DFT results

Within PET-OMat-S (machine-learned potential), the scandium aluminum oxide ScAlO$_3$ in R$\bar{3}$c, rhombohedral (pressurized to 15 GPa) is found to have a volume per atom of 9 Å³/atom. Measurements on ScAlO3 (Pnma) at ambient pressure find a volume of 9.30 Å³/atom (293 K, diffraction).

A two-dimensional (2D) nanosheet of hafnium selenide HfSe$_2$ was studied in HSE03, where its calculated smallest direct gap equals 2.104 eV.

W$_2$S$_3$Te in Imm2, orthorhombic (+2.4% biaxial strain parallel to (010)) was studied in MACE-MPA-0+D3(BJ) (machine-learned potential), where its volume per atom equals 20 Å³/atom.

Within PBEsol, TaNbAl$_6$ intermetallic in P4/mmm, tetragonal (ε$_{biax}$ = +1% in the (001) plane, all other strains zero) is found to have a density of states within about 0.2 eV of the Fermi energy of 0.137 states/eV per atom, an E$_{strain}$ of 3.297 meV per atom and an average in-plane stress (σ$_{xx}$ + σ$_{yy}$)/2 (tensile > 0) of 3.424 GPa.

Within B3LYP, HfTeF$_2$ in P4/mmm, tetragonal (-1% biaxial strain parallel to (001)) is found to have a calculated E$_g$ of 0.8 eV.

Within SevenNet-l3i5 (machine-learned potential), InCuPtSn intermetallic in F$\bar{4}$3m, cubic is found to have a formation energy per atom of 0.0 eV/atom.

Within PBEsol, Ca2GeO4 in P21/c is found to have a cell parameter a of 5.835 Å, a lattice constant b of 8.271 Å, a lattice parameter c of 9.213 Å, a crystal density of 3.640 g/cm3, a mean nearest-neighbor separation of 1.915 Å and a cell angle beta (conventional cell) of 117.2 degrees. As measured, Ca2GeO4 (γ, olivine type, Pnma) has a density of 3.53 g/cm³.

anti-Ruddlesden-Popper Sr$_4$P$_2$O in I4/mmm, tetragonal was studied in revPBE+D3(BJ), where its effective mass of electrons equals 0.30 m0.